{"formula": "F (CN = 3) in HfO2 (t = 4 nm) on a SiO2 IL (t_IL = 1 nm, dipole = +0.2 V)", "xc": "HSE06 trap levels in multiphonon rate equations with Poisson's equation", "log10 of the threshold drift in mV": 0.0934}
{"formula": "orthorhombic RbCdBr3", "sg": "Pnma, No. 62", "xc": "r²SCAN+rVV10", "hole self-trapping energy [eV]": 0.63, "depth of the self-trapped hole's level [eV]": 2.12}
{"formula": "In2O3: In2O3 with 1 Al, 1 N and 2 H added, and 1 In removed, in charge state −1, structure 4780b6", "xc": "Our DFT code (PBEsol)", "energy from the start [eV]": -4.22}
{"formula": "Cu2O containing 10^15.1 Li atoms/cm³, grown at 700 °C and anion richness 1 (0 = anion-poor, 1 = anion-rich)", "xc": "VASP (PBEsol)", "acceptor level [eV]": 0.145}
{"formula": "tetragonal Sr2GaSbO6", "sg": "I4/m, No. 87", "xc": "rev-vdW-DF2", "density [g/cm³]": 6.18, "experiment": "density = 6.22 g/cm³ (tetragonal)"}
{"formula": "anti-CdI2-type Ta2C", "xc": "DFT-PBE", "volume [Å³/atom]": 14.0, "experiment": "volume = 13.77 Å³/atom (293 K, diffraction)"}
{"formula": "monoclinic SrPtP(001) surface", "sg": "P21/c, No. 14", "xc": "DFT (r2SCAN)", "work function [eV]": 3.27}
{"formula": "tetragonal Rb2Li3InS4", "sg": "P42/nnm, No. 134", "xc": "DFT (r2SCAN)", "formation energy [eV/atom]": -1.38}
{"formula": "tetragonal ErTaOs2", "sg": "P4/mmm, No. 123", "xc": "DFT-PBEsol", "density [g/cm³]": 17.69, "states at Fermi level [per eV per atom]": 0.19}
{"formula": "orthorhombic CsInSiO4", "sg": "Imm2, No. 44", "xc": "r²SCAN+rVV10", "volume [Å³/atom]": 18.3}
{"formula": "tetragonal CsHf3Sb2", "sg": "P4/mmm, No. 123", "xc": "r²SCAN+rVV10", "density [g/cm³]": 9.15, "cohesive energy [eV/atom]": 4.95, "states at Fermi level [per eV per atom]": 0.51}
{"formula": "rhombohedral DyMgCoNi3(10-11) surface", "sg": "R3m, No. 160", "xc": "RPBE", "adsorption energy of N by RPBE [eV]": -0.68}